Computed values

Zn2CuSr2 (Cmcm) by r²SCAN+rVV10 → V/N 26 Å³/atom
Sr16Y8Ta7VO48 (I4/m) by DFT-r2SCAN → V/N 14 Å³/atom
Pt4Zr3 (R-3) by DFT-r2SCAN → V/N 18 Å³/atom
NaPrTe2 (Fd-3m) by r²SCAN+rVV10 → V/N 33 Å³/atom; vs observed: volume 33.19 Å³/atom (diffraction)